rocksalt yttrium monoarsenide, (001) surface plane, 14.6 Å film; PBEsol; work function 4.11 eV
Fe2Ni [Cmme, No. 67], (110) surface plane, 4.6 Å film; PBEsol (remark: doubtful: the cells may differ in a second way, such as a distortion that only some of them made, so their differences needn't come from the stated change); work function 4.51 eV
SiTiN2 [R-3m], (11-20) surface, 5.6 Å film; SevenNet-l3i5 (machine-learned potential); surface energy 2.00 J/m²
CdO6Zn5 [P3m1, No. 156]; PBE; lattice constant a 3.323 Å; lattice constant c 16.32 Å
wurtzite cadmium monosulfide [P6_3mc, No. 186], (10-10) surface plane, 10.9 Å film; PBE; electron affinity 4.50 eV; vs experiment: CdS (P63mc): electron affinity = 4.5 eV (n-type)
Mg9STe8 [Cm, No. 8], middle pair; HSE06@PBE; calculated widest gap near the Fermi level 3.168 eV; calculated gap between filled and empty levels 3.168 eV
2H-molybdenum(IV) telluride, two-dimensional crystal, 2 layers; rev-vdW-DF2; ionization energy 5.03 eV; vs experiment: MoTe2 (P63/mmc): ionisation energy = 4.9 eV ((0001) face, photoemission)
Al2Bi2Cl8Cu2S3 [P6_3/m, No. 176], Sn substitutional on Bi (SnBi), 1 in 4; PBE+D3(BJ) (remark: doubtful); net spin moment of the cell 0.202 μB; largest spin moment on one atom 0.052 μB
CsMn2P2 [I4/mmm, No. 139], neutral P monovacancy (VP), 25-atom cell, from the pure elements; PET-OMat-S (machine-learned potential); formation energy 3.38 eV
magnesium metasilicate (MgSiO3) [Pnma, No. 62]; PBE; lattice constant a 4.978 Å; lattice constant b 6.976 Å; lattice constant c 4.825 Å; density 3.979 g/cm³; mean distance to the nearest neighbour 1.852 Å; shortest distance between two atoms 1.802 Å; vs experiment: a = 4.93, b = 6.899, c = 4.778 Å (diffraction, on the paper's own axes), density = 4.1 g/cm³ (bridgmanite, GdFeO3-type perovskite)
Ge2HfSi2Ti [F222, No. 22], Zr substitutional on Ti (ZrTi), 1 in 6; PBEsol; density of states within about 0.4 eV of the Fermi level 0.348 states/eV per atom
O8ScTa2Y [P2, No. 3], neutral Y on the Ta site (YTa) (site 2 of 2), 24-atom cell; PBEsol; net spin moment of the cell 1.999 μB; largest spin moment on one atom 0.313 μB